compound & symmetry & method & remark & Pugh's ratio B/G & longitudinal sound velocity [km s⁻¹] & speed of sound (transverse waves) [km s⁻¹] & average sound velocity [km s⁻¹] & θ$_{D}$ [K] & κ$_{min}$ [W m-1 K-1] & measured \\
\hline
MgHg$_{2}$Te$_{3}$ & Cmc2$_{1}$, orthorhombic & r2SCAN+rVV10 & - & 3.28 & 2.97 & 1.38 & 1.56 & 143 & 0.30 & - \\
MgMnAu$_{4}$Al$_{2}$ & R$\bar{3}$m, rhombohedral & r2SCAN & metallic, and in good metals electrons carry most of the heat & 3.72 & 3.79 & 1.69 & 1.90 & 223 & 0.62 & - \\
MgZrN$_{2}$ & R$\bar{3}$m, rhombohedral & r2SCAN & - & 1.42 & 8.42 & 5.07 & 5.61 & 741 & 2.0 & - \\
Ho$_{2}$Cu(SO$_{4}$)$_{2}$(TeO$_{3}$)$_{2}$ & P$\bar{1}$, triclinic & r2SCAN & - & 1.63 & 4.45 & 2.58 & 2.86 & 361 & 0.96 & - \\
Y$_{2}$Ni$_{4}$AuGe$_{3}$ & P$\bar{4}$m2, tetragonal & r2SCAN & metallic, and in good metals electrons carry most of the heat & 4.08 & 4.59 & 1.97 & 2.23 & 262 & 0.74 & - \\
HfNi$_{4}$Al & F$\bar{4}$3m, cubic & r2SCAN & metallic, and in good metals electrons carry most of the heat & 2.44 & 5.60 & 2.88 & 3.23 & 413 & 1.2 & - \\
HfZrCo & Ima2, orthorhombic & r2SCAN & metallic, and in good metals electrons carry most of the heat & 3.39 & 4.09 & 1.88 & 2.12 & 240 & 0.63 & - \\
Mg$_{3}$Ir$_{4}$Al$_{7}$ & C2/m, monoclinic & r2SCAN & metallic, and in good metals electrons carry most of the heat & 2.34 & 5.23 & 2.73 & 3.05 & 357 & 0.92 & - \\
LiTiO(PO$_{4}$) (lithium titanium oxyphosphate) & Pnma, orthorhombic & r2SCAN & - & 1.69 & 7.86 & 4.52 & 5.02 & 679 & 1.9 & - \\
Y$_{4}$SiPS$_{2}$ & P2/m, monoclinic & r2SCAN & metallic, and in good metals electrons carry most of the heat & 1.45 & 6.09 & 3.65 & 4.04 & 424 & 0.93 & - \\
wadsleyite-type zinc orthosilicate & - & r2SCAN & - & 2.53 & 7.35 & 3.74 & 4.19 & 581 & 1.8 & Zn2SiO4 (willemite, R-3): Debye temperature 815 K (298 K, calorimetric, effective value from room-temperature heat capacity) \\
LaCo$_{2}$In$_{5}$ & Immm, orthorhombic & r2SCAN & metallic, and in good metals electrons carry most of the heat & 1.98 & 3.81 & 2.09 & 2.33 & 249 & 0.57 & - \\
Rb2NaGaSb2 & Ibam & r2SCAN+rVV10 & - & 1.80 & 2.93 & 1.66 & 1.84 & 169 & 0.33 & - \\
Sr$_{2}$Pt$_{2}$Sb & Immm, orthorhombic & r2SCAN+rVV10 & metallic, and in good metals electrons carry most of the heat & 2.17 & 3.77 & 2.01 & 2.25 & 231 & 0.51 & - \\
MoCrIr$_{2}$ & Pmm2, orthorhombic & r2SCAN & metallic, and in good metals electrons carry most of the heat & 1.78 & 5.62 & 3.19 & 3.54 & 436 & 1.1 & - \\
C$_{2}$H$_{2}$CuN$_{3}$ & P$\bar{1}$, triclinic & r2SCAN+rVV10 & - & 3.09 & 4.52 & 2.15 & 2.42 & 334 & 1.1 & - \\
HgCr2S4 & Fd-3m & r2SCAN & - & 2.60 & 5.04 & 2.54 & 2.85 & 315 & 0.78 & Debye temperature 240 K (calorimetric, low-temperature specific heat) \\
AmCl3 & P63/m & r2SCAN & - & 1.92 & 3.39 & 1.88 & 2.09 & 212 & 0.46 & - \\
Ba$_{2}$Cu$_{3}$VS$_{6}$ & C2/c, monoclinic & r2SCAN & - & 2.39 & 3.82 & 1.98 & 2.22 & 236 & 0.55 & - \\
ZnGeF6 & R-3 & r2SCAN & - & 1.02 & 4.31 & 2.81 & 3.08 & 402 & 1.1 & - \\
La2Ga3 & Cmcm & r2SCAN & metallic, and in good metals electrons carry most of the heat & 1.53 & 4.19 & 2.47 & 2.74 & 277 & 0.58 & - \\
NbVGeC & P-3m1 & r2SCAN & metallic, and in good metals electrons carry most of the heat & 1.92 & 6.74 & 3.73 & 4.16 & 526 & 1.4 & - \\
Ti5TaAl2 & Pbam & r2SCAN & metallic, and in good metals electrons carry most of the heat & 1.84 & 5.95 & 3.34 & 3.72 & 434 & 1.1 & - \\
LaInO3 & P21/m & r2SCAN & - & 2.15 & 4.91 & 2.63 & 2.94 & 345 & 0.88 & - \\
KCaF3 & Pm-3m & r2SCAN & - & 1.95 & 5.93 & 3.27 & 3.64 & 420 & 1.0 & - \\
BaBiAsO$_{6}$ & P312, trigonal & r2SCAN & - & 2.36 & 4.91 & 2.55 & 2.86 & 341 & 0.90 & - \\
ZrMnNi4 & F-43m & r2SCAN & metallic, and in good metals electrons carry most of the heat & 2.02 & 6.05 & 3.30 & 3.68 & 469 & 1.3 & - \\
MgSb$_{4}$Se$_{7}$ & C2/m, monoclinic & r2SCAN+rVV10 & - & 1.66 & 3.22 & 1.86 & 2.06 & 205 & 0.43 & - \\
Ti3PdC & Cmcm & r2SCAN & metallic, and in good metals electrons carry most of the heat & 2.44 & 6.50 & 3.34 & 3.75 & 461 & 1.3 & - \\
Sr2Ca3Mg4 & P-3m1 & r2SCAN & metallic, and in good metals electrons carry most of the heat & 2.28 & 4.13 & 2.17 & 2.43 & 220 & 0.44 & - \\
Zr$_{2}$Ru$_{6}$B & Fm$\bar{3}$m, cubic & r2SCAN & metallic, and in good metals electrons carry most of the heat & 2.37 & 6.16 & 3.20 & 3.58 & 439 & 1.2 & - \\
Sr$_{16}$Mn$_{8}$O$_{29}$ & P1, triclinic & r2SCAN+U & - & 1.66 & 6.26 & 3.62 & 4.01 & 498 & 1.3 & - \\